Calculated properties

r2SCAN+rVV10 run on iron telluride (FeTe) [Cmme] finished: V/N = 25.1 Å^3/atom [measured: FeTe (P63/mmc): volume 17.67 Å³/atom (diffraction)]
hybrid DFT (HSE06) run on Br6 Hf2 Te1 [P1̄] finished: calculated minimum direct band gap = 2.50 eV
DFT (r2SCAN) run on BaNb4O6 [P4/mmm] finished: compression modulus = 203 GPa
DFT (PBE) run on A15 W, without spin polarization finished: theoretical density = 18.63 g cm⁻³, E_coh = 8.31 eV atom⁻¹, density of states at the Fermi energy = 0.34 per eV per atom [measured: W (Im-3m): cohesive energy 851 kJ/mol (heat of sublimation); W (β (A15, Cr3Si type), Pm-3n): density 19.1 g/cm³ (pycnometric)]
r2SCAN+D4 run on Cl3 H5 Si2 [P2₁] finished: formation energy = -0.57 eV atom⁻¹
DFT (r2SCAN) run on Tm-Pt-Ag compound TmPt₄Ag [F4̄3m] finished: theoretical density = 16.71 g cm⁻³, density of states at the Fermi energy = 0.80 per eV per atom
DFT (PBE) run on Ag2FeNbO6 [R3] finished: formation energy = -1.30 eV atom⁻¹
DFT (r2SCAN) run on Ba1 O6 Po1 Ra2 [Fm3̄m] finished: magnetization M = 0.00 μ_B/atom
DFT (r2SCAN) run on Mg-Ru compound Mg₂Ru [I4/mmm] finished: theoretical density = 5.02 g cm⁻³, energy relative to competing phases = 185 meV atom⁻¹, E_coh = 3.17 eV atom⁻¹, density of states at the Fermi energy = 0.75 per eV per atom
DFT (r2SCAN) run on rubidium barium tantalum oxide (Rb₂BaTa₂O₇) [I4/mmm] finished: V/N = 15.4 Å^3/atom
r2SCAN+rVV10 run on Ca2FeO3Br [P4/nmm] finished: maximum local moment m_max = 3.60 μ_B, saturation magnetization = 0.00 T, lowest energy among non-FM spin configurations, referenced to FM = -279 meV per magnetic atom
DFT (PBE) run on Hf3Ni2Sn3 [Cmcm] finished: V/N = 19.1 Å^3/atom
hybrid DFT (HSE06) run on sodium iron oxide (Na₂FeO₃) [C2] finished: formation energy = -1.48 eV atom⁻¹
DFT (r2SCAN) run on orthorhombic RhSi, without spin polarization finished: V/N = 13.7 Å^3/atom [measured: RhSi (P21/c): volume 13.04 Å³/atom (diffraction)]
DFT (r2SCAN) run on alpha-Cu₂As₂O₇ finished: formation energy = -1.11 eV atom⁻¹
r2SCAN+rVV10 run on strontium copper scandium sulfide (SrCuScS₃) [Cmcm] finished: formation energy = -1.89 eV atom⁻¹